Computed values

CuRu (No. 166) was studied in PET-OMAD-S (machine-learned potential), where its arithmetic mean of the Voigt and Reuss shear moduli equals 81.16 GPa, its E_VRH equals 217.3 GPa, its total energy with respect to the Cmmm structure equals -92.96 meV/atom, its polycrystalline Poisson's ratio ν (Hill average) equals 0.339, its longitudinal acoustic velocity (polycrystalline average) equals 5.543 km s⁻¹ and its polycrystalline transverse sound velocity equals 2.737 km s⁻¹.
Within DFT (PBEsol), hcp Ir (P63/mmc) (+1% biaxial strain in the (0001) plane) is found to have an electronic density of states near the Fermi level (within about 0.2 eV) of 1.207 states/eV per atom and a mean in-plane stress (negative in compression) of 6.569 GPa.
Within DFT-LDA, SnPdCuAg (No. 216) is found to have an electronic density of states near the Fermi level (within about 0.2 eV) of 0.326 states/eV per atom and an avg. Fermi velocity vF of 10.19 10⁵ m/s.
CSi9 (No. 160) was studied in PET-MAD-S 1.6 (machine-learned potential), where its compression modulus equals 99 GPa.
MoW5N6 (No. 187) (at 20 GPa) was studied in RPBE, where its electronic density of states near the Fermi level (within about 0.4 eV) equals 0.496 states/eV per atom.
Sn3CoY5 (No. 193) was studied in DFT (PBE), where its volume per atom equals 26.2 Å3/atom.
Within DFT-LDA, baddeleyite-type TaNO is found to have a volume per atom of 10.4 Å3/atom. Experimentally, TaNO (P21/c) has a volume of 10.66 Å³/atom (diffraction).
Within DFT (r2SCAN), IrCo2Ga3 (P4/mmm) is found to have an electronic density of states near the Fermi level (within about 0.2 eV) of 0.342 states/eV per atom, a spin polarization near the Fermi level of 23.40 % and a highest spin magnetic moment among all atomic sites of 0.783 μB.
Cd4SSe2Te (P3m1) (-1% biaxial strain in the (0001) plane) was studied in Stillinger-Weber (force field), where its volume per atom equals 28.0 Å3/atom.
Within DFT (PBEsol), rocksalt lithium chloride (No. 225) is found to have a static dielectric constant ε0 of 11.4. Measurements on it find a static permittivity of 11.05 (NaCl type).
Ni (Fm-3m) was studied in DFT (PBEsol), where its stiffness matrix element C44 equals 145.8 GPa, its highest spin magnetic moment among all atomic sites equals 0.644 μB, its polycrystalline transverse sound velocity equals 3.332 km s⁻¹ and its ΘD (elastic) equals 507.9 K. When it is measured, the C44 is 124.7 GPa (fcc), the ordered moment is 0.6 μB (for Ni, reduced to saturation at 0 K), the transverse speed of sound is 2.96 km/s (293 K, isotropic solid) and the Debye temperature is 390 K (295 K).
ordered Ge1.5Si1.5C (No. 156) was studied in TPSS (remark: doubtful: it includes the strain energy of another functional's geometry), where its heat of formation equals 0.93 eV per atom.